[DFT-PBE] ScAlO3 (Cm): lattice parameter along the a axis = 12.65 Å, b = 3.140 Å, cell length c = 5.963 Å, density ρ = 3.473 g/cm3, average nearest-neighbor distance ⟨dNN⟩ = 1.879 Å, lattice angle β of the conventional cell = 104.5 deg; vs measured: ScAlO3 (perovskite, Pnma): density 4.28 g/cm³
[DFT-PBEsol] CdZn4Se5 (R3m): lattice parameter along the a axis = 4.041 Å, cell length c = 49.84 Å, density ρ = 5.432 g/cm3, average nearest-neighbor distance ⟨dNN⟩ = 2.455 Å
[DFT-PBEsol] CuPt-ordered GaP0.5As0.5: lattice parameter along the a axis = 3.922 Å, cell length c = 19.22 Å, density ρ = 4.773 g/cm3, average nearest-neighbor distance ⟨dNN⟩ = 2.379 Å, distance from gallium to the closest atom in its first coordination shell = 2.354 Å, longest Ga–neighbour distance in the first coordination sphere = 2.448 Å
[DFT-PBEsol] CdMgSSe (P3m1): lattice parameter along the a axis = 4.173 Å, cell length c = 6.737 Å, density ρ = 4.050 g/cm3, average nearest-neighbor distance ⟨dNN⟩ = 2.497 Å, distance from sulfur to the closest atom in its first coordination shell = 2.446 Å, longest S–neighbour distance in the first coordination sphere = 2.541 Å
[DFT-PBEsol] Ti4C3N (R-3m), +2.4% biaxial strain in the (0001) plane: lattice parameter along the a axis = 3.096 Å, cell length c = 29.23 Å, density ρ = 4.960 g/cm3, average nearest-neighbor distance ⟨dNN⟩ = 2.147 Å, distance from nitrogen to the closest atom in its first coordination shell = 2.174 Å, longest N–neighbour distance in the first coordination sphere = 2.174 Å
[DFT-PBE] GaInSc2O6 (P-3m1), +3% uniaxial strain along [11-20]: lattice parameter along the a axis = 3.367 Å, cell length c = 12.58 Å, density ρ = 4.853 g/cm3, average nearest-neighbor distance ⟨dNN⟩ = 2.053 Å, distance from indium to the closest atom in its first coordination shell = 2.200 Å, longest In–neighbour distance in the first coordination sphere = 2.265 Å
[DFT-PBEsol] akimotoite (magnesium metasilicate) (R-3): lattice parameter along the a axis = 4.746 Å, cell length c = 13.59 Å, density ρ = 3.772 g/cm3, average nearest-neighbor distance ⟨dNN⟩ = 1.817 Å, distance from silicon to the closest atom in its first coordination shell = 1.772 Å, longest Si–neighbour distance in the first coordination sphere = 1.831 Å; vs measured: a = 4.729, c = 13.559 Å (diffraction), density 3.81 g/cm³ (ilmenite)
[DFT-PBEsol] InBAlN3 (P2_1), -3.6% uniaxial strain along [010]: lattice parameter along the a axis = 5.370 Å, b = 4.663 Å, cell length c = 5.369 Å, density ρ = 5.542 g/cm3, average nearest-neighbor distance ⟨dNN⟩ = 1.728 Å, distance from boron to the closest atom in its first coordination shell = 1.575 Å
[DFT-PBEsol] TaSiC2 (P3m1), P3m1 order with 25% unlike pairs: lattice parameter along the a axis = 3.213 Å, cell length c = 10.89 Å, density ρ = 7.950 g/cm3, average nearest-neighbor distance ⟨dNN⟩ = 1.960 Å
[DFT-r2SCAN] WTiN2 (P-6m2), P-6m2 order with 8% unlike pairs: lattice parameter along the a axis = 2.878 Å, cell length c = 16.72 Å, density ρ = 10.79 g/cm3, average nearest-neighbor distance ⟨dNN⟩ = 2.145 Å
[DFT-PBEsol] ZrCu (Cmcm), +2% uniaxial strain along [001]: lattice parameter along the a axis = 3.162 Å, b = 10.34 Å, cell length c = 4.167 Å, density ρ = 7.547 g/cm3, average nearest-neighbor distance ⟨dNN⟩ = 2.646 Å, distance from zirconium to the closest atom in its first coordination shell = 2.743 Å; vs measured: unstrained ZrCu (amorphous, metallic glass): density 7.33 g/cm³
[DFT-PBEsol] Al2BiLaO6 (R32): lattice parameter along the a axis = 5.369 Å, cell length c = 13.02 Å, density ρ = 7.630 g/cm3, average nearest-neighbor distance ⟨dNN⟩ = 2.011 Å, distance from oxygen to the closest atom in its first coordination shell = 1.905 Å, longest O–neighbour distance in the first coordination sphere = 1.917 Å